Simulation summary

[optB88-vdW] GeSnO3 (space group Amm2): orientationally averaged effective hole mass (harmonic average) = 2.250 m₀
[WC] Mn2Sb (space group P4/nmm), spins alternating (110) planes: density of electronic states g(E) within roughly 0.2 eV on either side of the Fermi level = 0.774 states/eV per atom, degree of spin polarisation around E_F = 19.09 %, largest local spin magnetic moment μ_spin = 3.097 Bohr magnetons; vs experimental value: Mn2Sb (Cu2Sb type, P4/nmm): ordered moment 2.13 μB (for Mn, M(I) site)
[DFT-PBE] trigonal ScLuAl2O6 (space group P-3m1): orientationally averaged effective hole mass (harmonic average) = 1.136 m₀
[DFT-PBEsol] tetragonal TiVC2 (space group P4/mmm): density of electronic states g(E) within roughly 0.2 eV on either side of the Fermi level = 0.411 states/eV per atom, average Fermi velocity = 4.461 10⁵ m/s, G_VRH = 213.6 GPa, VRH Young's modulus = 516.7 GPa, elastic stiffness c11 = 567.7 GPa, elastic stiffness c12 = 191.4 GPa
[HSE06@PBE] Mo3SSe3Te2, sheet, -0.5% biaxial strain in its plane (remark: doubtful): electron affinity (EA) = 3.37 eV
[PBE+D3(BJ)] monoclinic ordered W0.5Mo0.5SSe (space group Pm), (001) plane strained biaxially by -3%: orientationally averaged effective hole mass (harmonic average) = 0.963 m₀, strain-induced change in total energy = 28.73 meV atom⁻¹, mean in-plane stress σ_∥ (positive = tensile) = -8.593 GPa
[rVV10] orthorhombic InB3N4 (space group Imm2), 3 GPa: density of electronic states g(E) within roughly 0.2 eV on either side of the Fermi level = 0.090 states/eV per atom
[DFT (LDA)] rhombohedral LiBiO3 (space group R-3c), fixed LiNbO3 cell: calculated VBM–CBM gap = 0.92 eV; vs experimental value: unstrained LiBiO3 (Pccn): optical gap 1.8 eV (diffuse reflectance)
[DFT-PBE] hexagonal Ni4InGe (space group P-6m2): crystallographic density D_x = 8.947 g cm⁻³, average nearest-neighbor distance = 2.445 Å, unit cell dimension a = 4.183 Å, c-axis lattice parameter = 5.170 Å, average distance from the Ni site to its first coordination shell = 2.613 Å
[DFT (LDA)] rhombohedral ZnSnO3 (space group R-3), fixed ZnGeO3 cell (remark: doubtful): orientationally averaged effective hole mass (harmonic average) = 1.969 m₀
[DFT-PBE] ilmenite CdTiO3 (space group R-3): calculated minimum vertical band gap = 2.976 eV; vs experimental value: CdTiO3 (R-3): band gap 4.0 eV (film, 151.04 nm, UV-Vis transmission)
[DFT-PBEsol] Sr3ZrSn2O9 (space group Cmmm): unit cell dimension a = 5.770 Å, unit-cell edge length b = 17.31 Å, c-axis lattice parameter = 4.102 Å, crystallographic density D_x = 5.962 g cm⁻³, average nearest-neighbor distance = 2.195 Å, distance from strontium to the closest atom in its first coordination shell = 2.805 Å